First-principles data

quartz-type germanium oxide was studied in PBE0@PBE, where its theoretical lowest direct band-gap energy E_dir equals 5.875 eV. Experiment gives it a band gap of 6.6 eV (hexagonal, quartz type). The point defect V_Te⁰ in iridium ditelluride (IrTe2) in P-3m1 (Ir-rich limit, 27-atom supercell) was studied in PBE+D3(BJ), where its E_f equals 2.39 eV. spinel cobalt(II) chromite was studied in r2SCAN, where its length of lattice vector a equals 8.324 Å. As measured, it has a = 8.332 Å (powder). β-gallium monoselenide in P6_3/mmc was studied in HSE06@PBE, where its theoretical lowest direct band-gap energy E_dir equals 1.596 eV. In experiments on GaSe (P63/mmc), the smallest direct gap is 1.97 eV (powder, diffuse reflectance). Within PBE+D3(BJ), the point defect Bi_Se (site 3 of 4) in ordered In0.75Ga0.25Se in P3m1 (1 out of 16) (remark: doubtful: the moment doesn't fit the electron count, so bands are partly filled on this k-mesh) is found to have a net spin magnetic moment per cell of 0.556 μ_B and a highest spin magnetic moment among all atomic sites of 0.170 μ_B. The (100) surface of AgSi4 in Fmmm (4.9 Å film) was studied in vdW-DF-cx, where its Fermi-level density of states equals 0.224 states/eV per atom. Within PW91, magnesium dibromide (MgBr2) in C2/m is found to have a theoretical VBM–CBM gap of 4.40 eV. Experiment gives MgBr2 (P-3m1) a band gap of 8.2 eV. A (100) thin film of ZrGa3 (about 10 Å thick, with cadmium in place of the outermost gallium) was studied in LDA, where its work function equals 4.40 eV. the (001) B1 cadmium monoxide surface (film thickness 14.1 Å) was studied in r2SCAN, where its ionization energy equals 5.01 eV. A (111) thin film of cobalt metal (Co) (about 14 Å thick, with platinum in place of the outermost cobalt) was studied in PW91, where its theoretical VBM–CBM gap equals 0.00 eV. The point defect Ga_P⁰ in ordered GaP0.5Sb0.5 in P-4m2 (32-atom supercell, referenced to the pure elements) was studied in PET-OMat-S (machine-learned potential), where its E_f equals 1.36 eV. Within r²SCAN+rVV10, Pb5SnO6 in Pm is found to have a theoretical lowest direct band-gap energy E_dir of 1.972 eV.